Calculated properties

Q: What does PBEsol give for AgCuMnSiTe4 (I-4)?
A: The lowest optical phonon at the zone centre (negative if imaginary) is 37.23 cm⁻¹.

Task: estimate the r²SCAN result for tetragonal magnesium boron nitride (Mg3BN3) (No. 123) (ε_biax = +1.6% in the (001) plane, all other strains zero).
Answer: mean distance to the nearest neighbour 1.755 Å, shortest distance from Mg to its first shell of neighbours 2.015 Å and longest distance from Mg to its first shell of neighbours 2.282 Å

Q: What does PBEsol0+SOC give for rhombohedral ordered Ba0.5Sr0.5SO4 (No. 148) (under 5 GPa pressure)?
A: The volume is 13.1 Å³/atom.

Q: What does optB88-vdW give for orthorhombic Ni2 W1 (No. 71) (ε_biax = +2% in the (001) plane, all other strains zero)?
A: The density of states within about 0.2 eV of the Fermi level is 0.634 states/eV per atom and the mean Fermi velocity is 4.144 10⁵ m/s.

Q: What does PET-OMAD-S (machine-learned potential) give for monoclinic ordered In0.25Ga0.75S (No. 6)?
A: The volume is 21.2 Å³/atom.

Q: What does HSE06 give for monoclinic La2 Mg1 O6 Zr1 (No. 12)?
A: The calculated band gap is 5.75 eV.

Q: What does HSEsol give for Ca2SbI (R-3m)?
A: The calculated band gap is 1.67 eV.

Q: What does SevenNet-l3i5 (machine-learned potential) give for InTe (Fm-3m) (+1.5% shear strain between [001] and [110]) (remark: without LO-TO splitting)?
A: The top optical phonon is 88 cm-1.

Task: estimate the PBEsol+SOC result for D022 TaPt3.
Answer: density of states within about 0.2 eV of the Fermi level 0.395 states/eV per atom and mean Fermi velocity 5.044 10⁵ m/s

Q: What does Tersoff (force field) give for ZnO (P63mc) (+1% biaxial strain in the (11-20) plane, other dimensions held)?
A: The lowest optical phonon at the zone centre (negative if imaginary) is 31.92 cm⁻¹.

Q: What does HSE06+BSE give for hexagonal rubidium cadmium chloride (RbCdCl3) (No. 194) ((10-10) biaxial strain, ε = +1.5%)?
A: The refractive index at 589 nm with excitons is 1.829.
When unstrained RbCdCl3 (Pnma) is measured, the refractive index is 1.694 (powder, at 589 nm, least principal value, grain immersion in white light).

Task: estimate the HSE06 result for tetragonal Hg1 Na1 Sb1 Se4 (No. 82).
Answer: lowest optical phonon at the zone centre (negative if imaginary) 26.12 cm⁻¹

Q: What does WC give for tetragonal Si4 Sr1 Y1 (No. 119)?
A: The density of states within about 0.2 eV of the Fermi level is 0.359 states/eV per atom.

Task: estimate the BLYP result for tetragonal ordered Mg0.5Cd0.25Zn0.25O (No. 115) (-0.5% uniaxial deformation along [001]).
Answer: volume 13.6 Å³/atom

Task: estimate the r²SCAN result for tetragonal Al1 Rh3 (No. 139).
Answer: phonon-limited resistivity at 300 K 36.8 μΩ cm

Q: What does HSE06 give for monoclinic Cd1 Se7 Y4 (No. 8)?
A: The calculated band gap is 1.52 eV.

Q: What does PET-MAD-S 1.6 (machine-learned potential) give for tetragonal Bi1 Cs1 F4 Fr2 H2 (No. 139) (remark: without LO-TO splitting)?
A: The top optical phonon is 1304 cm-1.

Task: estimate the SOGGA result for trigonal Ag2 La1 P2 Sr1 (No. 164).
Answer: volume 21.9 Å³/atom

Q: What does GFN1-xTB (tight binding) give for monoclinic ordered Ta0.25Nb0.75S2 (No. 12) (remark: without LO-TO splitting)?
A: The top optical phonon is 360 cm-1.

Task: estimate the SevenNet-l3i5 (machine-learned potential) result for hexagonal In2 Mn1 Zr6 (No. 189).
Answer: lowest optical phonon at the zone centre (negative if imaginary) 31.78 cm⁻¹

Task: estimate the PBEsol result for orthorhombic In3 Ti5 (No. 65) (remark: without LO-TO splitting).
Answer: top optical phonon 265 cm-1

Task: estimate the HSE06 result for orthorhombic Ir1 O3 Pb2 (No. 71) (remark: without LO-TO splitting).
Answer: top optical phonon 777 cm-1

Task: estimate the PBEsol result for ZrMoN (P4/nmm) (+1% uniaxial strain along [110]).
Answer: volume 13.3 Å³/atom

Q: What does PET-MAD-S 1.6 (machine-learned potential) give for tetragonal F4 Li2 Zn1 (No. 139) (remark: without LO-TO splitting)?
A: The top optical phonon is 611 cm-1.

Task: estimate the PBEsol+D3(BJ) result for monoclinic Ca4 I2 S1 Te1 (No. 10).
Answer: density of states within about 0.4 eV of the Fermi level 0.507 states/eV per atom

Q: What does WC give for rhombohedral Al1 F6 Sb1 (No. 148)?
A: The lowest optical phonon at the zone centre (negative if imaginary) is 137.3 cm⁻¹.

Task: estimate the PBEsol result for rhombohedral C1 Mg1 Zr2 (No. 160).
Answer: bulk modulus 91 GPa

Task: estimate the HSE06 result for tetragonal ordered AlP0.4As0.2Sb0.4 (No. 119).
Answer: energy of formation -0.48 eV/atom

Q: What does r²SCAN give for rhombohedral H6 Pd1 Pt1 (No. 148) ((10-10) biaxial strain, ε = +1.6%) (remark: without LO-TO splitting)?
A: The top optical phonon is 2076 cm-1.

Q: What does r²SCAN give for BaCaMgTe3 (Cmcm)?
A: The lattice constant a is 4.623 Å, the lattice constant b is 15.33 Å, the lattice constant c is 11.85 Å, the density is 4.625 g/cm³, the mean distance to the nearest neighbour is 2.973 Å and the shortest distance from Ba to its first shell of neighbours is 3.555 Å.

Task: estimate the r²SCAN result for trigonal Al1 Ga2 N2 Sb1 (No. 156).
Answer: density 5.310 g/cm³, mean distance to the nearest neighbour 2.067 Å, lattice constant a 3.130 Å, lattice constant c 11.66 Å and mean distance from the Sb site to its 4 nearest neighbours 3.037 Å

Task: estimate the r2SCAN+rVV10 result for orthorhombic B1 Ga1 N1 P1 (No. 26) (-2.4% uniaxial deformation along [100]).
Answer: calculated band gap 0.61 eV